TaCo2Cu intermetallic (I4/mmm)
functional: r2SCAN
theoretical band gap with spin-orbit coupling: 0.00 eV

Cu14AuZn intermetallic (Amm2)
functional: r2SCAN
theoretical band gap with spin-orbit coupling: 0.00 eV

RbCmS2 (P63/mmc)
functional: r2SCAN+rVV10
theoretical band gap with spin-orbit coupling: 2.32 eV

La3MgBi5 intermetallic (P63/mcm)
functional: r2SCAN+rVV10
theoretical band gap with spin-orbit coupling: 0.00 eV

Sc4MnPt5 intermetallic (P4/mmm)
functional: r2SCAN
theoretical band gap with spin-orbit coupling: 0.00 eV

CeAuSb2 (P4/nmm)
functional: r2SCAN+rVV10
theoretical band gap with spin-orbit coupling: 0.00 eV
experimental value: band gap 0 eV (a metal, no gap)

beta-PbO2 (P42/mnm)
functional: HSE06
theoretical band gap with spin-orbit coupling: 0.00 eV
experimental value: optical gap 1.7 eV (β)

Ru3Al2Sn intermetallic (P4/mmm)
functional: r2SCAN
theoretical band gap with spin-orbit coupling: 0.00 eV

ordered Mg2.5Zn0.5Au2 (P4/mmm)
functional: r2SCAN
theoretical band gap with spin-orbit coupling: 0.00 eV

Y2Rh5Al2Sn intermetallic (P4/mbm)
functional: r2SCAN
theoretical band gap with spin-orbit coupling: 0.00 eV

CsTe2O6 (Fd-3m)
functional: HSE06
theoretical band gap with spin-orbit coupling: 0.00 eV
experimental value: CsTe2O6 (R-3m): band gap 1.36 eV (powder, diffuse reflectance)

barium gold phosphide Ba2Au3P (Pmm2)
functional: r2SCAN
theoretical band gap with spin-orbit coupling: 0.00 eV

BaZnSbH (P4/nmm)
functional: HSE06
theoretical band gap with spin-orbit coupling: 0.00 eV

Mg4In4Sn5 (I4/m)
functional: r2SCAN
theoretical band gap with spin-orbit coupling: 0.00 eV

Sc3NiAl3Sn2 intermetallic (P-62m)
functional: r2SCAN
theoretical band gap with spin-orbit coupling: 0.00 eV

lutetium tantalum oxide Lu2Ta2O7 (Fd-3m)
functional: HSE06
theoretical band gap with spin-orbit coupling: 0.00 eV

strontium gold nitride Sr4AuN2 (Cmcm)
functional: HSE06
theoretical band gap with spin-orbit coupling: 0.00 eV

YSbOSe2 (P4/nmm)
functional: r2SCAN+rVV10
theoretical band gap with spin-orbit coupling: 0.16 eV

Ca3Cu2Zn2Bi4 intermetallic (P-3m1)
functional: r2SCAN+rVV10
theoretical band gap with spin-orbit coupling: 0.00 eV

ScNiIr2 intermetallic (P4/mmm)
functional: r2SCAN
theoretical band gap with spin-orbit coupling: 0.00 eV

PaPSe (I4/mmm)
functional: r2SCAN
theoretical band gap with spin-orbit coupling: 0.00 eV

sodium silver uranium sulfide Na3AgU2S6 (C2/m)
functional: r2SCAN
theoretical band gap with spin-orbit coupling: 0.09 eV

zinc indium tin selenide ZnInSnSe4 (Imma)
functional: r2SCAN+rVV10
theoretical band gap with spin-orbit coupling: 0.00 eV

cesium indium plutonium bromide Cs3In2PuBr9 (C2/m)
functional: r2SCAN+rVV10
theoretical band gap with spin-orbit coupling: 0.00 eV